Calculated properties

compound	symmetry	system	theory	cell volume per atom [Å^3/atom]	measured
InGa3As4	#25	-0.5% biaxial strain in the (010) plane	vdW-DF3-opt2	24.1	-
silver(I) dicyanamide (AgC2N3)	#62	-	PBEsol	15.3	volume = 14.53 Å³/atom (diffraction)
Ag3PSe4	P-43m	-	PBEsol	24.3	-
InGa2Al3As6	#156	-	GFN1-xTB (tight binding)	22.9	-
ZrGe2O6	Cm	-	OFR2	11.0	-
CrMoNi8	#83	-	HSE06	10.8	-
TaNbCN	#187	-	PBEsol	11.0	-
vanadium metal (V)	#191	-	PET-MAD-S 1.6 (machine-learned potential)	13.5	V (Im-3m): volume = 13.86 Å³/atom (diffraction)
Pb2SeTe	#129	+0.8% biaxial strain in the (001) plane	r2SCAN	32.7	-
CaBi2HfO6	R3	-2.4% biaxial strain in the (0001) plane	BEEF-vdW	15.0	-
Sn2Si3Ge3	#6	-1% uniaxial strain along [001]	GFN1-xTB (tight binding)	25.0	-
CaCl2-type germanium(IV) oxide	-	at 4.5 GPa	LDA	8.9	GeO2 (P42/mnm) at ambient pressure: volume = 9.26 Å³/atom (diffraction)
Ca2In3GaTe8	#6	-	HSE06	33.9	-
carborundum (SiC)	#24	+0.5% biaxial strain in the (001) plane	r2SCAN	11.1	unstrained SiC (R3m): volume = 10.36 Å³/atom (diffraction)
tetragonal bismuth(III) oxybromide	-	-	HSE06+D3(BJ)	20.0	volume = 20.64 Å³/atom (diffraction)
FePd3Al4	#123	-	SevenNet-0 (machine-learned potential)	13.8	-
A15 Mo3Pt	Pm-3n	-	PBEsol	15.2	volume = 15.50 Å³/atom (diffraction)
BaAg2GaGe	#107	-	HSE06	23.5	-
rubidium cyanamide (Rb2CN2)	#12	-	PBEsol	20.1	-
SnGeO4	#47	-	PBEsol	10.9	-
MgNiGa	#107	-	r2SCAN	14.4	-
VPdS2	#187	-	r2SCAN	15.9	-
HfNi2Si2	#139	at 15 GPa	r2SCAN	12.5	-
Rb2SiCl6	#225	-	MS2	27.2	-
Mg4ZnS2SeTe2	Cm	-	r2SCAN	26.5	-
Ba3SiO	#74	-	HSE06	30.7	-
LiLuSiCO6	R3	-	r2SCAN	11.5	-
ilmenite-type cadmium metagermanate	-	-	PBEsol	11.3	CdGeO3 (C2/c): volume = 12.98 Å³/atom (diffraction)
Mg4Zn4S7Se	#156	-	LDA	20.6	-
LiHfRhSn	#216	-	PBEsol	16.1	-
Sr4PbSe5	#87	-	PBEsol	29.5	-
Ag3SnF7	#8	-	r2SCAN	14.2	-